Calculations on the (110) surface of PdNiAu2 [P4/mmm] (8.3 Å film) with DFT (PBE) yield a net moment of 0.19 μB per atom.

With r2SCAN meta-GGA, we obtain for monoclinic nickel phosphorus trisulfide (NiPS3) [C2/m] (remark: not the ground state) a net moment of 0.40 μB per atom.

Calculations on orthorhombic MnLaSi2 [Cmcm] with RPBE yield a net moment of 0.48 μB per atom. Experimentally, it has a net moment of 0.45 μB/atom (extrapolated to infinite field, at 4.2 K, by magnetic measurements, on a polycrystal).

Calculations on the (111) surface of VPt3 [Pm-3m] (4.5 Å film) with revPBE yield a net moment of 0.06 μB per atom.

With DFT-LDA, we obtain for a (110) film of CeTe (about 8 Å thick) a net moment of 0.64 μB per atom.

With DFT (PBE), we obtain for tetragonal PdCoFe2 [P4/mmm] a net moment of 1.93 μB per atom.

With DFT-LDA, we obtain for hexagonal AgCo(11-20) [P-6m2] (9.2-Å-thick slab) a net moment of 0.78 μB per atom.

Calculations on β-iron monoboride [Pnma] with DFT (PBEsol) yield a net moment of 0.56 μB per atom. As measured, it has a saturation moment per atom of 0.549 μB (powder, magnetometry).

Calculations on trigonal CrTaN2 [P3m1] with SCAN yield a net moment of 0.38 μB per atom.

Calculations on tetragonal GaMnNi2 [I4/mmm] with DFT (PBE) yield a net moment of 1.03 μB per atom. Experimentally, GaMnNi2 (martensite) has a saturation moment per atom of 1 μB (approximate, read from composition map).

Calculations on cubic FeCo(110) [Pm-3m] (11.9-Å-thick slab) with DFT (PBE) yield a net moment of 2.22 μB per atom.

Calculations on monoclinic Cu4AgCo2(100) [C2/m] (5.3-Å-thick slab) with r2SCAN meta-GGA yield a net moment of 0.57 μB per atom.

Calculations on FePtNi [Imm2] with DFT (PBE) yield a net moment of 1.25 μB per atom.

Calculations on χ-Co3W with DFT (PBE) yield a net moment of 0.21 μB per atom.

With DFT (PBEsol), we obtain for the (100) surface of Sr2RuNbO6 [I4/m] (11.1 Å film) a net moment of 0.10 μB per atom.

Calculations on the (001) surface of rutile VO2 [P42/mnm] (4.2 Å film) with vdW-DF-cx yield a net moment of 0.11 μB per atom.